First-principles data

Within GGA-PBE, a Ge substitutional on Zn in TaZnB4 (No. 47) (substituted fraction x = 1/4) is found to have a density of states within about 0.4 eV of the Fermi energy of 0.197 states/eV per atom.

A (11-20)-oriented surface of InGaNSb (No. 156) (film 7.8 angstroms in thickness) was studied in GGA-PBEsol, where its E_vac − E_VBM equals 4.56 eV.

Within LDA, a (100)-oriented surface of SrHfO3 (No. 62) (film 8.6 angstroms in thickness) is found to have an E_vac − E_VBM of 5.96 eV.

BeGeAs2 (No. 8) was studied in r²SCAN, where its density of states within about 0.4 eV of the Fermi energy equals 0.052 states/eV per atom.

Within HSE06@PBE, a (10-10)-oriented surface of w-BN (film 6.6 angstroms in thickness) is found to have a theoretical E_gap of 5.48 eV. As measured, bulk BN (hexagonal (hBN), P63/mmc) has an optical gap of 5.9 eV (electron energy loss spectroscopy).

TlBiS2 (No. 166) was studied in PET-OMAD-S (machine-learned potential), where its enthalpy of formation equals -0.44 eV/atom.

Within r2SCAN+D3(BJ)-ATM, a (001)-oriented surface of YSc2N3 (No. 63) (film 4.7 angstroms in thickness) is found to have a surface formation energy of 1.29 J/m².

A Br substitutional on S in a sheet of MoS2 (substituted fraction x = 1/24) was studied in GGA-PBEsol (remark: doubtful: the moment doesn't fit the electron count, so bands are partly filled on this k-mesh), where its total magnetization of the cell equals 0.557 Bohr magnetons and its largest local spin magnetic moment μ_spin equals 0.127 Bohr magnetons.

A (110)-oriented surface of CsCl-type CoAl (film 6.0 angstroms in thickness) was studied in revPBE, where its density of states within about 0.2 eV of the Fermi energy equals 0.829 states/eV per atom.

A nanosheet of graphite (C) (No. 194) (5 ML) was studied in rev-vdW-DF2 (remark: doubtful), where its vacuum work function equals 4.46 eV. When C (graphene, P63/mmc) is measured, the work function is 4.6 eV (monolayer).

Within GGA-PBE, the (001) surface of rutile VO2 (P42/mnm) (5.7 Å film) is found to have a vacuum work function of 4.87 eV. In experiments on VO2 (P21/c), the work function is 4.81 eV.

A (001) film of MgO (about 8 Å thick, with Ni for the outermost Mg) was studied in GGA-PBEsol, where its density of states within about 0.2 eV of the Fermi energy equals 0.308 states/eV per atom, its DOS spin polarization near EF equals -53.11 % and its largest local spin magnetic moment μ_spin equals 1.377 Bohr magnetons.

A nanosheet of Hf2ZrSe6 (No. 12) (1L) was studied in PBE+D3(BJ), where its avg. NN distance rNN equals 2.675 angstrom, its thickness d from the bottommost to the topmost atom equals 3.181 angstrom, its cell parameter a equals 3.742 angstrom and its unit-cell edge length b equals 19.41 angstrom.

Within GGA-PBEsol, a (100)-oriented surface of Cu2Sb-type MnAlGe (No. 129) (film 9.6 angstroms in thickness) is found to have an avg. NN distance rNN of 2.473 angstrom, a slab thickness between the outermost nuclei of 7.984 angstrom and a minimum atomic pair distance r_min of 2.432 angstrom.

Within WC, a (100)-oriented surface of NaZnSb (No. 129) (film 11.0 angstroms in thickness) is found to have an EA of 3.28 eV.

Within GGA-PBEsol, a (11-20)-oriented surface of Li4AuCuSb2 (No. 160) (film 4.5 angstroms in thickness) is found to have an EA of 2.98 eV.

Within GGA-PBEsol, a (110)-oriented surface of CSi2 (No. 74) (film 6.4 angstroms in thickness) is found to have an avg. NN distance rNN of 1.806 angstrom, a slab thickness between the outermost nuclei of 5.868 angstrom and a minimum atomic pair distance r_min of 1.500 angstrom.

Within PET-OMAD-S+D3(BJ) (machine-learned potential), a nanosheet of I-Cu2WS4 (1L) is found to have an enthalpy of formation of -0.31 eV/atom.

Neutral H at an interstitial site in Pt2Si3 (No. 194) (supercell size: 30 atoms) was studied in GGA-PBE, where its density of states within about 0.4 eV of the Fermi energy equals 0.260 states/eV per atom.

Within PBE+D3(BJ), h-GaTe is found to have an enthalpy of formation of -0.30 eV/atom. Experiment gives GaTe (C2/m) a formation enthalpy of -78.8 kJ/mol (298 K, calorimetry).

Within r²SCAN, neutral Cu at an interstitial site in Si4C3Ge (No. 38) (supercell size: 32 atoms) is found to have a maximum host-atom displacement of 0.901 angstrom.

Within GGA-PBE, a (11-20)-oriented surface of Cd2AsCl (No. 156) (film 9.0 angstroms in thickness) is found to have a surface formation energy of 0.09 J/m².

A Zn substitutional on In (site 1 of 2) in InSc2N3 (No. 38) (substituted fraction x = 1/4) was studied in GGA-PBEsol (remark: doubtful), where its total magnetization of the cell equals 0.497 Bohr magnetons and its largest local spin magnetic moment μ_spin equals 0.082 Bohr magnetons.

YTi3O6 (No. 146) was studied in GGA-PBEsol (remark: doubtful: the smearing may have much effect on the result), where its density of states within about 0.4 eV of the Fermi energy equals 0.668 states/eV per atom and its largest local spin magnetic moment μ_spin equals 0.000 Bohr magnetons.